Computed values

We ran PBE+D3 on Ba2YCu3O7 (space group Pmmm) (remark: without LO-TO splitting) and found that its highest optical phonon frequency at Γ is 576 cm^-1.
We ran PBE on CuFeS2 (space group I-42d) (remark: without LO-TO splitting) and found that its highest optical phonon frequency at Γ is 357 cm^-1.
We ran r²SCAN+rVV10 on rubidium hexafluorozirconate (Rb2ZrF6) (space group P-3m1, no. 164) (remark: without LO-TO splitting) and found that its highest optical phonon frequency at Γ is 582 cm^-1.
We ran HSE06+D3 on rock-salt AgBr (space group Fm-3m) (remark: without LO-TO splitting) and found that its highest optical phonon frequency at Γ is 90 cm^-1. Experiment gives it a highest zone-centre phonon of 79 cm⁻¹ (290 K, far-infrared reflection).
We ran B3LYP on rock-salt cobalt monoxide (remark: without LO-TO splitting) and found that its highest optical phonon frequency at Γ is 315 cm^-1. As measured, it has a highest zone-centre phonon of 363.1 cm⁻¹ (distorted rocksalt, antiferromagnetic, single crystal, 8 K, infrared reflectivity).
We ran revPBE on cesium hexafluorohafnate (Cs2HfF6) (space group P-3m1, no. 164) (remark: without LO-TO splitting) and found that its highest optical phonon frequency at Γ is 542 cm^-1.
When brucite magnesium dihydroxide is calculated with optB86b-vdW (remark: without LO-TO splitting), the highest optical phonon frequency at Γ is 3664 cm^-1. In the lab, it shows a highest zone-centre phonon of 3650 cm⁻¹ (layered 1T brucite type, Raman spectroscopy).
When B2 cesium iodide is calculated with PBE0 (remark: without LO-TO splitting), the highest optical phonon frequency at Γ is 49 cm^-1. Experimentally, it has a highest zone-centre phonon of 63.71 cm⁻¹ (measured phonon dispersion).